First-principles data

[PET-OMat-S (machine-learned potential)] Hf3W (Immm, No. 71): compression modulus = 112 GPa
[DFT-LDA] antiperovskite Ba3SnO, +1.2% biaxial strain in the (110) plane: strain-induced change in total energy = 1.990 meV/atom, mean in-plane stress (negative in compression) = 1.023 GPa
[DFT (PBEsol)] AgSbF4 (P4/mmm, No. 123): directional harmonic mean hole mass ⟨1/m_h*⟩⁻¹ = 1.648 mₑ, median of the optical transition energies = 6.866 eV
[r2SCAN meta-GGA] KBa2O6I (R-3, No. 148), +0.8% uniaxial strain along [11-20]: m_e* = 0.62 mₑ
[DFT (PBEsol)] PbN3Br (P21/m, No. 11): static dielectric constant ε_0 = 38.6
[r2SCAN+D3(BJ)] C6H8P2O4 (P21/c): P-site bond length averaged over the 2 nearest neighbours = 1.728 Å
[r2SCAN meta-GGA] C8H7ClO2Ru (P-1, No. 2), +1% biaxial strain in the (001) plane (remark: doubtful): m_e* = 3.27 mₑ
[optB88-vdW] Mg2CuInS4 (I-42m, No. 121): calculated energy gap = 1.14 eV
[revTPSS] ordered CaAgBiSe1.5S1.5 (Pm, No. 6), on the lattice of Sr2Ag2Bi2Se3S3: calculated energy gap = 0.92 eV
[r2SCAN meta-GGA] SiO2 (C2/m, No. 12): V/N = 8.2 A^3/atom [measured: SiO2 (P3121): volume = 12.56 Å³/atom (diffraction)]
[HSE06+D3] HfZrPdS6 (P1, No. 1), +1% biaxial strain in the (010) plane: V/N = 21.1 A^3/atom
[PET-OMAD-S (machine-learned potential)] NbW2 (Fd-3m): longitudinal wave speed c_L in a polycrystal = 4.940 km s⁻¹, transverse wave speed c_T in a polycrystalline solid = 2.429 km s⁻¹, Debye temperature from elastic constants = 315.1 K
[SevenNet-l3i5 (machine-learned potential)] InScN2 (P-3m1), P-3m1 order with 25% unlike pairs: V/N = 14.5 A^3/atom
[AM05] TaB3 (R-3m): density of states N(E) averaged over approximately E_F ± 0.2 eV = 0.082 states/eV per atom
[DFT-LDA] MnZrO3 (R3c, No. 161), +1.5% biaxial strain in the (0001) plane, other dimensions held: magnetic moment = 0.00 Bohr magnetons per atom
[HSE06 hybrid DFT] Si (C2/m, No. 12): calculated lowest direct band-gap energy E_dir = 1.105 eV, directional harmonic mean hole mass ⟨1/m_h*⟩⁻¹ = 0.255 mₑ [measured: Si (Fd-3m): smallest direct gap = 3.3 eV (298 K), hole mass = 0.55 m_e (density-of-states)]